Computed values

AgZn3Pt4La2 (space group No. 21) by r2SCAN+D3(BJ) => calculated band gap 0.0 eV
Ca2PtSe (space group R-3m), on the lattice of Ba2PtSe by GGA-PBEsol => calculated band gap 0.8 eV
CuPdMnGe2 (space group No. 119) by HSE => calculated band gap 0.0 eV
ferroelectric TaLiO3 (space group No. 161), under biaxial strain of +4.5% in the (0001) plane by DD-r2SCANH => calculated band gap 5.7 eV [experiment: unstrained TaLiO3 (R3c): band gap = 4.7 eV]
GaRbAsH (space group No. 156), lattice parameters set to RbAlAsH values by GW (G0W0 from HSE06) => calculated band gap 2.2 eV
Cu2NaPSe4 (space group No. 121) by r2SCANh => calculated band gap 1.9 eV
IrNaTe2 (space group No. 194), +1.5% (0001) biaxial strain, out-of-plane dimension fixed by GGA-PBEsol => calculated band gap 0.3 eV
Sc2Se3 (space group No. 148) by r2SCAN+D3(BJ) => calculated band gap 1.3 eV [experiment: Sc2Se3 (Fddd): band gap = 2.13 eV]
HgO (space group No. 186), lattice parameters set to CdO values by DFT-LDA => calculated band gap 0.0 eV [experiment: unstrained HgO (Pnma): band gap = 1.9 eV (powder)]
Al3Nb (space group No. 221) by r2SCAN+SOC => calculated band gap 0.0 eV [experiment: Al3Nb (tI8 (Al3Ti type), I4/mmm): band gap = 0 eV (a metal, no gap)]
InPd9Sb2 (space group No. 164), applied [0001]–[1-100] shear of +4.5% by GGA-PBEsol => calculated band gap 0.0 eV
WMo3S6Te2 (space group P3m1), +2.4% biaxial strain in the (0001) plane by rVV10 (remark: doubtful: the gap is so narrow that the bands may be crossed or inverted) => calculated band gap 0.1 eV